Formula & Space group & System & Theory & Average volume per atom [Å³/atom] & measured \\
\hline
Nb3Co2Cu & P-3m1 & - & optB88-vdW & 14.6 & - \\
VAgSi$_{2}$ & #123 & - & HISS+SOC & 14.5 & - \\
MgHf$_{2}$Pd$_{3}$ & #123 & - & HSE06 & 17.8 & - \\
wurtzite aluminum phosphide & #186 & at 1 GPa & r2SCAN & 20.3 & - \\
Ti$_{3}$MoSi$_{2}$ & #42 & -1% uniaxial strain along [010] & MS-B86bl & 15.1 & - \\
Ba$_{2}$IrZnN & #123 & +2% uniaxial strain along [110] & PBEsol & 24.5 & - \\
SnGeO$_{4}$ & #119 & at 20 GPa & r2SCAN & 11.0 & - \\
CdI2-type silicon disulfide & - & +0.5% uniaxial strain along [11-20] & BEEF-vdW & 19.7 & unstrained SiS2 (I-42d): volume 21.34 Å³/atom (diffraction) \\